DFT results

optB88-vdW run on Ba3Ca (space group No. 123) finished: N(E) within ~0.2 eV of EF = 1.503 states/eV per atom
vdW-DF2 run on In3GaSb4 (space group No. 8), Se substitutional on Sb (site 6 of 8), 1 in 24 (remark: doubtful: it includes the strain energy of another functional's geometry) finished: substitution energy E_sub = -0.71 eV
HSE06+D3 run on InGaSeTe (space group No. 156), ultrathin sheet, 3 layers finished: avg. NN distance rNN = 2.626 angstrom, thickness between the outermost atoms = 22.38 angstrom, mean interlayer spacing ⟨d⟩ = 8.611 angstrom
r2SCAN run on Co3Pt4Ni (1 0 0) (space group No. 139), 7.5 Å film finished: calculated energy band gap = 0.00 eV
PET-OMat-S (machine-learned potential) run on MgBeGe2P4 (space group I-4) finished: ΔEf = -0.26 eV/atom
LDA run on MgLaNi2Si2 (space group P-3m1), neutral Mg-on-La antisite, 24-atom cell, from the pure elements (remark: doubtful: it includes the strain energy of another functional's geometry) finished: E_form = 2.68 eV
PBEsol run on Sc3PdNi2 (1 1 0) (space group No. 123), 4.5 Å film finished: electron work function = 3.33 eV
PBEsol run on Cd4ZnS4Te (11-20) (space group No. 160), 4.1 Å film finished: surface energy = 0.26 J m-2
LDA run on Ca3Ag2Zn (1 1 0) (space group No. 123), 10.2 Å film finished: N(E) within ~0.2 eV of EF = 0.832 states/eV per atom
r2SCAN run on BC8 silicon, Pd substitutional, 1 in 64 finished: substitution energy E_sub = 0.10 eV
HISS run on SnZrS3 (0 1 0) (space group No. 62), 5.5 Å film finished: calculated energy band gap = 2.72 eV [observed: bulk SnZrS3 (Pnma): band gap 1.21 eV (powder, optical measurement)]
PBEsol run on Ta2Cr3Fe (space group R-3m) finished: ΔEf = -0.13 eV/atom
r2SCAN run on CdZnS2 (space group Pmm2), neutral Zn-on-Cd antisite (site 2 of 2), 24-atom cell, from the pure elements finished: E_form = -0.36 eV
PBEsol run on RhInBi (space group F-43m), (110) surface, 20.5 Å film finished: surface energy = 0.84 J m-2
HISS run on Ti4Ni3PtGe4 (space group No. 215) finished: longitudinal wave speed cL in a polycrystal = 6.194 km s⁻¹, transverse acoustic velocity vT in polycrystalline form = 3.429 km s⁻¹, Debye temperature ΘD from the average sound velocity = 459.3 K
optB88-vdW run on Ti5GeSi2 (space group No. 40), neutral Si self-interstitial, 32-atom cell finished: N(E) within ~0.4 eV of EF = 0.705 states/eV per atom
MS-B86bl run on Mg3Cd2ZnS6 (space group No. 156), Ga substitutional on Zn, 1 in 4 (remark: doubtful: it includes the strain energy of another functional's geometry) finished: substitution energy E_sub = 1.20 eV
PET-OMat-S (machine-learned potential) run on NiPtLi12 (space group No. 10) finished: polycrystalline shear modulus in the Voigt-Reuss-Hill approximation = 6.83 GPa, E_VRH = 18.71 GPa, ω_max(Γ) of the simulation cell = 401.4 cm⁻¹, mixing enthalpy with respect to R-3m NiLi6 and R-3m PtLi6 = 0.477 meV per atom, polycrystalline Poisson's ratio ν (Hill average) = 0.369, longitudinal wave speed cL in a polycrystal = 3.615 km s⁻¹
HISS run on Ti5WZn2 (1 0 0) (space group No. 139), 9.0 Å film finished: calculated energy band gap = 0.00 eV
optB86b-vdW run on Nb2Ru3In (space group No. 123), neutral Ru-on-In antisite, 24-atom cell, from the pure elements (remark: doubtful: it includes the strain energy of another functional's geometry) finished: E_form = 1.96 eV
HSE06 run on YSc3Zn8 (space group P3m1), neutral Zn vacancy (site 4 of 4), 36-atom cell, from the pure elements (remark: doubtful: it includes the strain energy of another functional's geometry) finished: E_form = 1.48 eV
PBEsol run on ScInMnMoO6 (space group No. 146) finished: V/N = 11.6 Å³/atom
r2SCAN run on AlGaSiO5 (space group Cmc21) finished: ω_max(Γ) of the simulation cell = 961.2 cm⁻¹, mixing enthalpy with respect to Cmcm Al2SiO5 and Cmcm Ga2SiO5 = 4.004 meV per atom
r2SCAN run on VCu2 (space group P6/mmm), (10-10) surface, 14.3 Å film finished: calculated energy band gap = 0.00 eV
BEEF-vdW run on Sc4C2F (11-20) (space group No. 166), 8.2 Å film finished: electron work function = 3.24 eV
HSE06 run on La2Sc, (110) thin film, about 10 Å thick, with Ag for the outermost La finished: N(E) within ~0.2 eV of EF = 0.925 states/eV per atom
rVV10 run on In3Te4 (space group No. 166), Rh substitutional on In (site 2 of 2), 1 in 12 finished: substitution energy E_sub = -0.05 eV
r2SCAN run on CoCuPt2NiAl5 (space group No. 38) finished: ΔEf = -0.68 eV/atom
PBEsol run on Fe5PtPdNi3 (1 1 0) (space group No. 99), 5.5 Å film finished: net magnetic moment μ = 1.75 μ_B/atom
MACE-MPA-0 (machine-learned potential) run on KCoCl3 (space group No. 194) finished: ΔEf = -1.25 eV/atom
r2SCAN run on strontium pyroantimonate (Sr2Sb2O7) (space group No. 36) finished: V/N = 14.0 Å³/atom
rev-vdW-DF2 run on PtSTe (space group P21/m), neutral Pt vacancy, 24-atom cell, from the pure elements (remark: doubtful: it includes the strain energy of another functional's geometry) finished: E_form = 1.83 eV